Simulation summary

Crystal, Symmetry, System, Method, Remark, Highest zone-center phonon [cm⁻¹], measured
In2Ga2SSe3, #156, -2% biaxial strain in the (0001) plane, PBE+D3(BJ), without LO-TO splitting, 306, -
Hg2SSe, Cm, -, Stillinger-Weber (force field), without LO-TO splitting, 338, -
ZrRuC, #189, -, DFT-PBE, without LO-TO splitting, 407, -
Ga2NP, #31, -, PET-OMat-S (machine-learned potential), without LO-TO splitting, 549, -
wurtzite cadmium sulfide, #186, -, DFT-PBE, without LO-TO splitting, 282, "CdS (F-43m): highest zone-centre phonon 246 cm⁻¹ (film, 4.1 nm, 100 K, in situ resonant Raman)"
tin triphosphide, #166, +4.5% uniaxial strain along [0001], DFT-PBE, without LO-TO splitting, 401, -
antimony telluride, #166, -3% biaxial strain in the (0001) plane, PBE+D3(BJ), without LO-TO splitting, 178, "unstrained Sb2Te3 (rhombohedral, R-3m): highest zone-centre phonon 165 cm⁻¹ (Raman spectroscopy)"
hafnium oxide, #137, "-3% biaxial strain in the (001) plane, other dimensions held", PET-OMAD-S (machine-learned potential), without LO-TO splitting, 720, unstrained HfO2 (P21/c): highest zone-centre phonon 773 cm⁻¹ (Raman scattering)
InAl2BP4, #160, on the lattice of InAl2BAs4, PET-MAD-S 1.6 (machine-learned potential), without LO-TO splitting, 648, -
CdAl3, #187, -, WC, without LO-TO splitting, 309, -
AlYO3, #156, at 6 GPa, vdW-DF-cx, without LO-TO splitting, 695, -
hexagonal-diamond germanium, #194, +1% uniaxial strain along [11-20], Tersoff (force field), without LO-TO splitting, 329, "unstrained Ge (4-layer polytype, P63/mmc): highest zone-centre phonon 299 cm⁻¹ (powder, Raman)"
SnSi3C2Ge2, #38, -, PET-OMat-S (machine-learned potential), without LO-TO splitting, 728, -
Mg5CuO6, #65, -, MACE-MPA-0 (machine-learned potential), without LO-TO splitting, 507, -
rock-salt cesium bromide, -, -, DFT (LDA), without LO-TO splitting, 87, CsBr (Pm-3m): highest zone-centre phonon 76.39 cm⁻¹ (measured phonon dispersion)
zirconium silicate, #65, -, DFT-PBE, without LO-TO splitting, 813, "ZrSiO4 (zircon, tetragonal, I41/amd): highest zone-centre phonon 1008 cm⁻¹ (Raman spectroscopy)"